First-principles data

compound; symmetry; system; theory; result; experimental value
wurtzite ZnS; P63mc; at 7.5 GPa; PBE; electron effective mass m* 0.19 m_e; ZnS (P63mc) at ambient pressure: electron mass = 0.28 m_e (experimental value quoted from Madelung's 1992 compilation)
Ta₃HfC₄; Pm3̄m; -; PBEsol; "mass per unit volume 14.25 g cm⁻³; avg. NN distance r_NN 2.238 Å; cell length a 4.476 Å; average distance from the Hf site to its 6 nearest neighbors 2.238 Å"; -
PdAsS; P2₁3; -; PBEsol; "mass per unit volume 6.812 g cm⁻³; avg. NN distance r_NN 2.356 Å; cell length a 5.926 Å; average distance from the Pd site to its 6 nearest neighbors 2.484 Å"; a = 5.949 Å
cubic K2SiF6; Fm-3m; -; PBEsol; "VRH shear modulus G 10.93 GPa; Hill-averaged Young's modulus 28.27 GPa; C11 36.17 GPa; C12 16.05 GPa; C44 11.55 GPa"; -
WVN; R3m; -; r²SCAN; computed electronic band gap 0.00 eV; -
SnGe; F-43m; -1.6% biaxial strain in the (001) plane; r²SCAN; cell volume per atom 28.2 Å3/atom; -
TaAl; P4/mmm; -; PW91; "near-Fermi-level density of states (DOS, window half-width ≈ 0.2 eV) 0.348 states/eV per atom; Fermi velocity averaged over the Fermi surface 5.439 10⁵ m/s"; -
Cd4SeTe3; P-4m2; -; mBJ; computed electronic band gap 1.72 eV; -